ordered Ca0.8Sr0.2O (space group I4/m, #87); GGA-PBEsol (remark: without LO-TO splitting); highest optical phonon frequency at Γ 412 1/cm
Zn2Hg4Se5Te (space group P3m1, #156), (10-10) biaxial strain, ε = +2%; PET-MAD-S 1.6 (machine-learned potential) (remark: without LO-TO splitting); highest optical phonon frequency at Γ 211 1/cm
rhombohedral InSe, shear strain of +3% between the [1-100] and [0001] directions; r2SCAN+D3(BJ) (remark: without LO-TO splitting); highest optical phonon frequency at Γ 228 1/cm; vs measured: unstrained InSe (gamma (layered), R3m): highest zone-centre phonon 227 cm⁻¹ (Raman)
In2SeBr4 (space group I4/mmm, #139); r²SCAN (remark: without LO-TO splitting); highest optical phonon frequency at Γ 159 1/cm
HgAl4Sb4S (space group R3m, #160); r²SCAN (remark: without LO-TO splitting); highest optical phonon frequency at Γ 446 1/cm
CrTiCoSi (space group F-43m, #216); r²SCAN (remark: doubtful: the run may have ended in a false, metastable or unconverged electronic or spin state; without LO-TO splitting); highest optical phonon frequency at Γ 314 1/cm
Ga4NP2As (space group Cm, #8); BEEF-vdW (remark: without LO-TO splitting); highest optical phonon frequency at Γ 529 1/cm
ordered Cd0.375Hg0.25Zn0.375S (space group P3m1, #156), at 3 GPa; HSE (remark: without LO-TO splitting); highest optical phonon frequency at Γ 351 1/cm
HfAuCuAl (space group F-43m); HSE (remark: without LO-TO splitting); highest optical phonon frequency at Γ 224 1/cm
ordered ZrTa0.5Nb0.5O4F (space group P2, #3), (001) biaxial strain, ε = +1.5%; PET-OMAD-S (machine-learned potential) (remark: without LO-TO splitting); highest optical phonon frequency at Γ 881 1/cm
Si2Ge3C (space group Imm2, #44), shear strain of +1.5% between the [010] and [100] directions; GGA-PBEsol (remark: without LO-TO splitting); highest optical phonon frequency at Γ 644 1/cm
Y2Fe4Si3Ge (space group Amm2), -2.4% biaxial strain in the (001) plane; r²SCAN (remark: without LO-TO splitting); highest optical phonon frequency at Γ 447 1/cm
MnCo2In3 (space group Cmmm, #65); SevenNet-l3i5 (machine-learned potential) (remark: without LO-TO splitting); highest optical phonon frequency at Γ 228 1/cm
Cu3Au-type TiPt3, at 8 GPa; HSE (remark: without LO-TO splitting); highest optical phonon frequency at Γ 187 1/cm
SrO2 (space group Immm, #71); GGA-PBEsol (remark: without LO-TO splitting); highest optical phonon frequency at Γ 893 1/cm; vs measured: SrO2 (I4/mmm): highest zone-centre phonon 865 cm⁻¹ (powder, Raman)
ZrAuAl (space group P63/mmc, #194), +3% uniaxial deformation along [11-20]; PET-OMAD-S (machine-learned potential) (remark: without LO-TO splitting); highest optical phonon frequency at Γ 316 1/cm